RbB2PO6 (I41/acd, #142)
functional: r2SCAN
volume per atom: 11.7 Å^3/atom

cation-ordered rock-salt Li3NbO4
functional: r2SCAN+rVV10
volume per atom: 9.2 Å^3/atom
observed: volume 9.30 Å³/atom (295 K, diffraction)

ZrBeB (P63/mmc, #194)
functional: r2SCAN
volume per atom: 11.7 Å^3/atom

LuCuO3 (Pnma, #62)
functional: r2SCAN+U
volume per atom: 10.5 Å^3/atom

BiCuOSe (P4/nmm, #129)
functional: r2SCAN+rVV10
volume per atom: 17.1 Å^3/atom

NiZnAl10Ge2 (I4mm, #107)
functional: PBEsol
volume per atom: 15.8 Å^3/atom

NaGa3(SeO4)2F6 (R-3m, #166)
functional: HSE06
volume per atom: 14.0 Å^3/atom

ZnNi3O5 (Pbcm, #57)
functional: r2SCAN+U
volume per atom: 9.2 Å^3/atom

AgGa2AsS2 (I-4m2, #119)
functional: r2SCAN
volume per atom: 22.0 Å^3/atom

weberite Ca2Sb2O7
functional: HSE06
volume per atom: 12.7 Å^3/atom
observed: Ca2Sb2O7 (Fd-3m): volume 12.27 Å³/atom (diffraction)

La3Cu3Bi4 (I-43d, #220)
functional: r2SCAN+rVV10
volume per atom: 25.2 Å^3/atom

K2C8(BH4) (R3m, #160)
functional: PBEsol
volume per atom: 12.3 Å^3/atom

Li2SiS3 (Cmc21)
functional: r2SCAN
volume per atom: 19.6 Å^3/atom

FeAl(BO3)2 (R-3, #148)
functional: r2SCAN+U
volume per atom: 8.5 Å^3/atom

Si2OS3 (P-31m, #162)
functional: r2SCAN
volume per atom: 22.1 Å^3/atom

Ta4CN3 (P-3m1)
functional: PBEsol
volume per atom: 10.7 Å^3/atom

PmMgGe (I4/mmm, #139)
functional: r2SCAN
volume per atom: 23.5 Å^3/atom

SbAs2Se2 (R-3m)
functional: vdW-DF-cx
volume per atom: 23.5 Å^3/atom

Cu4Zn5Al (P4/m, #83)
functional: r2SCAN
volume per atom: 12.8 Å^3/atom

Ba4Sn3SbO12 (Im-3m)
functional: PBEsol
volume per atom: 14.3 Å^3/atom

BaSr2UO6 (Pc)
functional: HSE06
volume per atom: 16.7 Å^3/atom

Tl2Mg8Te9 (Pm-3m)
functional: r2SCAN+rVV10
volume per atom: 32.8 Å^3/atom

Sc2InC (P63/mmc)
functional: r2SCAN
volume per atom: 18.6 Å^3/atom

Ag5Cd4Ga9Te20 (R3, #146)
functional: r2SCAN+rVV10
volume per atom: 30.6 Å^3/atom